When KAgO in I4/mmm is calculated with r²SCAN, the cell volume per atom is 22 Å3/atom. In experiments on it, the volume is 22.40 Å³/atom (diffraction).
When monoclinic Zn$_2$Sn$_3$O$_8$ in C2/m is calculated with PBEsol, the unit-cell parameter a is 9.866 Å, the length of lattice vector b is 6.143 Å, the c lattice constant is 5.416 Å, the calculated density is 6.318 g cm⁻³, the ⟨d$_{NN}$⟩ is 2.031 Å and the interaxial angle β in the conventional cell is 100.0 degrees.
When orthorhombic K$_2$GeAs$_2$ in Ibam (+3% biaxial strain in the (001) plane) is calculated with PBEsol, the longest K bond length in the first coordination shell is 3.630 Å and the strain along the (001) plane normal is -0.684 %.
When CsBi2 in Fd-3m is calculated with r²SCAN+D3(BJ) (remark: doubtful), the N(E) within ~0.2 eV of E$_F$ is 0.688 states/eV per atom.
We ran PBE+D4 on cubic ZnIn$_2$Se$_4$ in Fd-3m and found that its total energy with respect to the I-4 structure is 39.74 meV per atom.
When hexagonal ordered Ta$_{0.5}$Nb$_{0.5}$C in P-6 is calculated with r²SCAN, the N(E) within ~0.4 eV of E$_F$ is 0.527 states/eV per atom.
When monoclinic ordered In$_{0.375}$Ga$_{0.625}$Te$_{0.125}$Se$_{0.875}$ in Cm (+2.4% biaxial strain in the (100) plane, other dimensions held) is calculated with HSE06@PBE, the computed E$_g$ is 0.6 eV.
When zinc-blende Sn$_{0.5}$Ge$_{0.5}$ (-1% biaxial strain in the (110) plane) is calculated with PBE, the N(E) within ~0.2 eV of E$_F$ is 0.058 states/eV per atom, the elastic strain energy is 1.703 meV per atom and the average in-plane stress (tensile positive) is -0.953 GPa.
We ran r²SCAN on orthorhombic ordered Rb$_{0.5}$Na$_{0.5}$LiO in Pmn2$_1$ (+1.2% uniaxial strain along [001]) and found that its hole eff. mass (directional harmonic avg.) is 2.187 mₑ.
When cubic YbS in Fm-3m (on the lattice of YbSe) is calculated with PBE (remark: doubtful), the ⟨d$_{NN}$⟩ is 2.952 Å and the ⟨d⟩ from the S site to its 6 NNs is 2.952 Å.
When In3Ge in Fm-3m is calculated with RPBE, the mean Fermi speed is 11.25 10⁵ m/s.
When rhombohedral LaBiAl$_2$O$_6$ in R32 (-4.5% biaxial strain in the (0001) plane) is calculated with PBE+D4, the elastic strain energy is 65.99 meV per atom and the average in-plane stress (tensile positive) is -22.87 GPa.
When trigonal ordered Sn$_{0.75}$Si$_{0.25}$Se$_2$ in P-3m1 (-0.75% biaxial strain in the (0001) plane) is calculated with HSE06@PBE, the computed smallest direct gap is 1.306 eV.
When tetragonal Cr$_3$Fe$_3$Ga$_2$C$_2$ in P-4m2 is calculated with MACE-MPA-0 (machine-learned potential), the B$_0$ is 163 GPa.
We ran r²SCAN on tetragonal TiMoN in I-4m2 (+0.8% biaxial strain in the (001) plane) and found that its N(E) within ~0.2 eV of E$_F$ is 0.492 states/eV per atom, its elastic strain energy is 2.050 meV per atom and its average in-plane stress (tensile positive) is 3.345 GPa.
When tetragonal ScNbO$_4$ in P-4m2 is calculated with PBEsol, the formation energy is -3.0 eV per atom.